{"formula": "TaWCrP3", "sg": "P3m1", "case": "on the lattice of TaWMoP3", "xc": "DFT (LDA)", "density of states N(E) averaged over approximately E_F ± 0.2 eV [states/eV per atom]": 0.603}
{"formula": "Se", "sg": "Pmma, orthorhombic", "case": "(100)-plane biaxial strain: +1.2%", "xc": "vdW-DF2", "mean atomic volume [Å³/atom]": 27.1, "observed": "unstrained Se (P21/c): volume 29.81 Å³/atom (299 K, diffraction)"}
{"formula": "Cu2HfSi4Zr", "sg": "P4mm, tetragonal", "case": "ε_biax = +2% in the (001) plane, all other strains zero", "xc": "DFT (PBE)", "average distance from each atom to its closest neighbor [Å]": 2.587, "minimum distance from Hf to its nearest neighbors [Å]": 2.793, "longest center-to-vertex distance in the Hf coordination polyhedron [Å]": 3.029}
{"formula": "AsI3", "case": "2D sheet", "xc": "DFT (r2SCAN)", "VBM depth below vacuum [eV]": 6.47}
{"formula": "AsGa4P3", "sg": "P-43m, cubic", "case": "+1.2% strain applied along the [110] axis", "xc": "DFT (LDA)", "computed E_g [eV]": 0.93, "observed": "GaP0.75As0.25 (alloy, F-43m): band gap 2.12 eV (300 K, indirect, single-crystal epitaxial film, optical measurement)"}
{"formula": "L11 CuPt", "case": "ε_biax = +1% in the (0001) plane, all other strains zero", "xc": "MEAM (force field)", "E_strain [meV/atom]": 4.276, "direction-averaged in-plane stress σ_ip (positive for tension) [GPa]": 4.800}
{"formula": "β-ClCs", "case": "+1% strain along [111], no Poisson relaxation", "xc": "HSE06@PBE", "computed E_g [eV]": 6.26, "observed": "unstrained ClCs (ClCs type, Pm-3m): band gap 8.3 eV (mostly low-temperature values)"}
{"formula": "CNNb2", "sg": "R-3m, rhombohedral", "case": "(0001)-plane biaxial strain: -1.5%", "xc": "SevenNet-l3i5 (machine-learned potential)", "mean atomic volume [Å³/atom]": 11.1}
{"formula": "ReTa", "sg": "Cmmm, orthorhombic", "case": "+1% strain applied along the [010] axis", "xc": "PET-OMat-S (machine-learned potential)", "remark": "without LO-TO splitting", "highest phonon wavenumber at q = 0 (without LO–TO splitting) [cm^-1]": 194}
{"formula": "Ge7Sn", "sg": "P3m1, trigonal", "xc": "DFT (PBEsol)", "a-axis lattice constant [Å]": 4.082, "c [Å]": 13.44, "density [g/cm³]": 5.369, "average distance from each atom to its closest neighbor [Å]": 2.483}
{"formula": "GeSiW", "sg": "I4mm, tetragonal", "xc": "PET-MAD-S 1.6 (machine-learned potential)", "compression modulus [GPa]": 188}
{"formula": "CoO4Sb", "sg": "I-4m2, tetragonal", "xc": "DFT (PBE)", "computed E_g [eV]": 0.00}
{"formula": "Al4As3P", "sg": "Pmm2, orthorhombic", "case": "(001)-plane biaxial strain: +2%", "xc": "GW (G₀W₀@PBE)", "computed minimum vertical band gap [eV]": 1.814}
{"formula": "HfMo3N4", "sg": "C2/m, monoclinic", "xc": "DFT (PBE)", "minimum distance from Mo to its nearest neighbors [Å]": 2.155, "longest center-to-vertex distance in the Mo coordination polyhedron [Å]": 2.253}
{"formula": "COSSi2", "sg": "Cc, monoclinic", "case": "-1.6% strain applied along the [010] axis", "xc": "SevenNet-l3i5+D3(BJ) (machine-learned potential)", "mean atomic volume [Å³/atom]": 15.5}
{"formula": "AgNO3", "sg": "R3m, rhombohedral", "xc": "WC", "enthalpy of formation [eV atom⁻¹]": -0.25, "observed": "AgNO3 (Pbca): formation enthalpy -124.39 kJ/mol, or -0.25784 eV/atom (298.15 K)"}
{"formula": "Fe2MnNi5", "sg": "Pmmm, orthorhombic", "xc": "SevenNet-0 (machine-learned potential)", "mean atomic volume [Å³/atom]": 11.2}
{"formula": "AgLi2NbO4", "sg": "P-6m2, hexagonal", "case": "8 GPa", "xc": "DFT (PBE)", "density of states N(E) averaged over approximately E_F ± 0.2 eV [states/eV per atom]": 0.196}
{"formula": "monoclinic NiP2", "xc": "DFT (PBEsol)", "mean atomic volume [Å³/atom]": 14.2, "observed": "volume 14.59 Å³/atom (diffraction)"}
{"formula": "Ga4Al2P3As3", "sg": "P-4m2", "xc": "SevenNet-0 (machine-learned potential)", "compression modulus [GPa]": 72}
{"formula": "Si4TaTi2Zr", "sg": "Pmmm, orthorhombic", "xc": "BLYP", "density of states N(E) averaged over approximately E_F ± 0.2 eV [states/eV per atom]": 0.547}
{"formula": "BiSb3Te6", "case": "2D sheet", "xc": "HSEsol", "computed minimum vertical band gap [eV]": 1.255}
{"formula": "C2SiZr", "sg": "Pm, monoclinic", "xc": "DFT (r2SCAN)", "mean Zr-site bond distance (CN = 4) [Å]": 2.225}
{"formula": "LaCoPdSi2", "sg": "I-4m2", "xc": "PET-OMat-S (machine-learned potential)", "enthalpy of formation [eV atom⁻¹]": -0.78}
{"formula": "cubic O3SrTi", "xc": "DFT (PBE)", "computed minimum vertical band gap [eV]": 2.245, "observed": "smallest direct gap 3.74 eV (photoelectrolysis quantum efficiency)"}
{"formula": "AlAs2Ga", "sg": "Pmc21, orthorhombic", "xc": "GFN1-xTB (tight binding)", "mean atomic volume [Å³/atom]": 22.8}
{"formula": "O6PbSr2Zr", "sg": "P4/mmm, tetragonal", "xc": "HSE06@PBE", "computed minimum vertical band gap [eV]": 2.792}
{"formula": "antifluorite Li2Se", "sg": "Fm-3m, cubic", "xc": "GW (G₀W₀@PBE)", "computed minimum vertical band gap [eV]": 5.129}
{"formula": "C40 Si2Ta", "case": "ε_biax = -2.25% in the (11-20) plane, all other strains zero", "xc": "MACE-MPA-0 (machine-learned potential)", "E_strain [meV/atom]": 32.91, "direction-averaged in-plane stress σ_ip (positive for tension) [GPa]": -17.25}
{"formula": "SSeW", "case": "2D sheet", "xc": "DFT (PBE)", "remark": "without LO-TO splitting", "highest phonon wavenumber at q = 0 (without LO–TO splitting) [cm^-1]": 411}
{"formula": "CaO6SrTi2", "sg": "I-42m, tetragonal", "xc": "DFT (PBEsol)", "mean atomic volume [Å³/atom]": 11.4}
{"formula": "O4SiTi", "sg": "P2, monoclinic", "xc": "DFT (PBEsol)", "mean atomic volume [Å³/atom]": 16.4}